First-principles data

tetragonal Th₂Co₂In [P4/mbm] was studied in r2SCAN, where its energy above the lowest-energy combination of other phases equals 18 meV atom⁻¹ and its N(E_F) equals 0.69 per eV per atom.
orthorhombic Hf₆ReZn₅ [Cmmm] was studied in PBEsol, where its average volume per atom equals 17.3 Å^3/atom.
Within HSE06 (on a learned potential's structures, which DFT didn't relax again where its forces were small, with any size correction from that potential's own relaxations, and in HSE06's lattice), ZnNi9O10 [P-1] (remark: here with no correction for the supercell's size) is found to have a HSE06 diffusion barrier for interstitial copper along the most favourable path of 0.57 eV.
Measurements on Nb3Ga2 (P4/mbm) find a volume of 16.77 Å³/atom (diffraction). Nb3Ga2 [P4/mbm] was studied in r2SCAN, where its average volume per atom equals 16.7 Å^3/atom.
Within r²SCAN+U, orthorhombic Mg₄NbV₃F₁₆ [Immm] is found to have a maximum local moment m_max of 2.29 μ_B, a magnetization of 0.00 T and a lowest energy among non-FM spin configurations, referenced to FM of -57.2 meV per magnetic atom.
The (140) surface of orthorhombic Li₂MgNi₂CuAs₃ [Amm2] (non-spin-polarized) was studied in r2SCAN, where its specific surface energy equals 0.93 J m⁻².
Within AMSET in r²SCAN with spin-orbit coupling, orthorhombic zinc diselenite [Pbcn] (temperature: 300, carriers: holes, doping: 19) is found to have a μ_h (AMSET, 300 K) of 7 cm²/(V s), a Seebeck coefficient calculated with AMSET at room temperature and a hole concentration of 10¹⁹ cm⁻³ of 328 μV/K and a peak thermoelectric power factor (PF) for holes calculated with AMSET at room temperature of 6.2 μW/(cm K²).
Ba3AlAs3 [Cmce] was studied in r²SCAN+rVV10, where its elastic shear modulus equals 20 GPa and its modulus of elasticity in tension equals 52 GPa.
triclinic Lu₁₅MgTi₇VO₄₀ [P1] was studied in r²SCANh, where its average volume per atom equals 13.8 Å^3/atom.
Within r2SCAN, CuZnScO3 [R3m] is found to have a B_0 of 150 GPa.
Within r2SCAN, trigonal NbPd₁₇Au₇Zn₁₁Al₁₂ [P3m1] is found to have an elastic shear modulus of 37 GPa and a modulus of elasticity in tension of 102 GPa.
As measured, Cd(OH)Cl (P63mc) has a volume of 14.87 Å³/atom (diffraction). Cd(OH)Cl [R-3m] was studied in HSE06+D3, where its average volume per atom equals 15.3 Å^3/atom.
Within HSE06, ThHfO4 [P-4m2] is found to have a calculated smallest direct band-gap energy E_g,dir of 4.97 eV.
tetragonal Cu₂Au₅In [I4/mmm] was studied in r2SCAN, where its heat of formation equals -0.06 eV atom⁻¹.
The (331) surface of HfAl2 [Fd-3m] was studied in r2SCAN, where its specific surface energy equals 1.85 J m⁻².
When TiC (Fm-3m) is measured, the mean surface energy is 1.19 J/m² (face). Within r2SCAN, the (101̄2) surface of hexagonal titanium carbide [P6₃/mmc] is found to have a specific surface energy of 2.68 J m⁻².
Within r2SCAN, tetragonal SrLa₂Y₉Zn₂S₁₀ [P4/nmm] is found to have a net magnetization of 0.00 μB/atom.
tetragonal ordered CdTe₀.₇₅S₀.₂₅ [I4̄2m] was studied in r2SCAN, where its average volume per atom equals 32.6 Å^3/atom.
Within HSE06, trigonal Ba₅BeTa₂₄O₆₆ [P3] is found to have a calculated band gap of 4.94 eV.
The (001) surface of Y5GaTe4 [I4/m] was studied in r2SCAN (remark: on (001), N next to Y, H to Ga and Y), where its dissociation barrier of adsorbed NH₃ (r2SCAN) equals 1.01 eV, its E_ads(dissociated NH₃, adjacent fragments, r2SCAN) equals -1.02 eV and its E_TS for NH₃ dissociation in r2SCAN equals -0.05 eV.
The (001) surface of CsLa4Zn2GeAsO5 [P2/m] was studied in r2SCAN, where its specific surface energy equals 0.32 J m⁻².
Within r2SCAN, rhombohedral Na₂NbSbO₆ [R3] is found to have a crystal density of 4.58 g/cc, an energy above the lowest-energy combination of other phases of 44 meV atom⁻¹ and a cohesive energy (E_coh) of 5.04 eV atom⁻¹.
tetragonal Cr₂Si [I4/mcm] was studied in r2SCAN, where its heat of formation equals -0.10 eV atom⁻¹.
Ag3PTe4 [Pmn21] was studied in r²SCAN+rVV10, where its crystal density equals 6.05 g/cc, its energy above the lowest-energy combination of other phases equals 83 meV atom⁻¹ and its cohesive energy (E_coh) equals 2.85 eV atom⁻¹.